We ran optPBE-vdW on hexagonal ditungsten trinitride and found that its near-Fermi-level density of states (DOS, window half-width ≈ 0.2 eV) is 0.406 states/eV per atom.
When W2GaC (P63/mmc) (at 1.5 GPa) is calculated with DFT (PBEsol), the cell volume per atom is 13 A^3/atom.
When RhSc5 (C2/m) is calculated with DFT (PBEsol) (remark: without LO-TO splitting), the ω_max(Γ) is 255 cm⁻¹.
When Hf2MoPd (Fm-3m) is calculated with PET-OMAD-S (machine-learned potential), the compression modulus is 160 GPa.
When PtS2Cl2 (C2/m) (+0.8% strain applied along the [010] axis) is calculated with HSE06+D3, the calculated band-gap energy is 1.3 eV.
We ran r2SCAN+rVV10 on AgBaNaGeSe4 (I-4) and found that its electron effective mass m* is 0.61 m0.
We ran SevenNet-0 (machine-learned potential) on ZnCd2PbSe4 (Pm) (ε_biax = +2.4% in the (001) plane) and found that its cell volume per atom is 31 A^3/atom.
We ran SCAN+rVV10 on Sr2Zn2Al (Immm) (remark: doubtful: it includes the strain energy of another functional's geometry) and found that its E_form is -0.3 eV/atom.
We ran r2SCAN meta-GGA on PtSrO3 (Cmcm) (remark: doubtful) and found that its directionally averaged hole effective mass (harmonic mean) is 1.916 m0.
When scandium orthoaluminate (ScAlO3) (P21/m) (ε_biax = +3% in the (100) plane) is calculated with DFT (PBEsol), the cell volume per atom is 12 A^3/atom. Experiment gives unstrained ScAlO3 (Pnma) a volume of 9.30 Å³/atom (293 K, diffraction).
When Co2NiGeSi2 (P4mm) is calculated with DFT (PBEsol), the E_form is -0.4 eV/atom.
We ran HSE12 on YLuV2Se8 (I-4) (+1.5% biaxial strain in the (001) plane) and found that its calculated band-gap energy is 1.2 eV.
When In5ScN6 (P31m) is calculated with r2SCAN meta-GGA, the D_calc is 6.324 g/cm^3, the mean nearest-neighbour distance is 2.136 Å, the a is 6.131 Å, the lattice parameter c is 5.671 Å and the Sc-site bond length averaged over the 4 nearest neighbours is 2.102 Å.
When GaRuSr2 (R3m) (ε_biax = +0.75% in the (0001) plane) is calculated with HSE06 hybrid DFT, the near-Fermi-level density of states (DOS, window half-width ≈ 0.2 eV) is 0.620 states/eV per atom, the average band velocity magnitude at EF is 4.942 10⁵ m/s, the strain-induced change in total energy is 1.500 meV per atom and the average in-plane stress (tensile positive) is 0.821 GPa.
When IrIn6 (P4/mmm) (at 1 GPa) is calculated with r2SCAN meta-GGA, the a is 4.572 Å, the lattice parameter c is 7.925 Å, the D_calc is 8.832 g/cm^3, the mean nearest-neighbour distance is 2.892 Å, the minimum distance from In to its nearest neighbors is 2.756 Å and the longest In bond length in the first coordination shell is 3.331 Å.
When Ag3TeF (R3) is calculated with DFT (PBEsol), the lowest optical phonon frequency at Γ (imaginary shown as negative) is 60.95 cm⁻¹.